Calculated properties

GGA-PBEsol run on rutile PtO2 (space group P4_2/mnm) finished: density = 11.53 g/cm³, mean distance to the nearest neighbour = 1.979 Å, lattice constant a = 4.519 Å, lattice constant c = 3.203 Å, mean distance from the Pt site to its 6 nearest neighbours = 2.000 Å; vs expt.: a = 4.485, c = 3.13 Å (powder); PtO2 (P-3m1): density = 10.2 g/cm³
GGA-PBEsol run on rutile SnO2 (space group P42/mnm) finished: density = 6.814 g/cm³, mean distance to the nearest neighbour = 2.069 Å, lattice constant a = 4.775 Å, lattice constant c = 3.221 Å, shortest distance from Sn to another atom = 2.069 Å; vs expt.: density = 6.95 g/cm³ (cassiterite, single crystal), a = 4.73, c = 3.18 Å (cassiterite)
DFT-LDA run on TiN, -4.5% biaxial strain parallel to (001) finished: density = 6.066 g/cm³, mean distance to the nearest neighbour = 1.995 Å, shortest distance from N to its first shell of neighbours = 1.995 Å, longest distance from N to its first shell of neighbours = 2.129 Å, strain normal to the (001) plane = 1.918 %; vs expt.: unstrained TiN (Fm-3m): density = 5.43 g/cm³ (theoretical (fully dense) value)
DFT-LDA run on Zn3Pb2SeTe4 (space group Imm2) finished: density = 6.290 g/cm³, mean distance to the nearest neighbour = 2.699 Å, lattice constant a = 4.270 Å, lattice constant b = 4.363 Å, lattice constant c = 34.01 Å, mean distance from the Pb site to its 4 nearest neighbours = 3.017 Å
GGA-PBEsol run on Sn2SrCaO6 (space group Fm-3m) finished: density = 5.809 g/cm³, mean distance to the nearest neighbour = 2.187 Å, lattice constant a = 8.079 Å, shortest distance from Sn to another atom = 2.020 Å
GGA-PBE run on Mo2NbRuO10 (space group P4mm) finished: density = 4.715 g/cm³, mean distance to the nearest neighbour = 1.807 Å, lattice constant a = 7.009 Å, lattice constant c = 3.914 Å, mean distance from the Ru site to its first shell of neighbours = 1.953 Å
PBE+D3(BJ) run on LiSb2GaSe5 (space group P3m1) finished: density = 5.792 g/cm³, mean distance to the nearest neighbour = 2.694 Å, lattice constant a = 3.911 Å, lattice constant c = 15.47 Å, mean distance from the Li site to its 6 nearest neighbours = 2.735 Å
r²SCAN run on WCaO4 (space group I4_1/a) finished: density = 6.089 g/cm³, mean distance to the nearest neighbour = 1.906 Å, lattice constant a = 5.258 Å, lattice constant c = 11.36 Å, mean distance from the Ca site to its 8 nearest neighbours = 2.457 Å; vs expt.: density = 6.06 g/cm³ (phosphor), a = 5.243, c = 11.376 Å (scheelite, single crystal, single-crystal X-ray diffraction)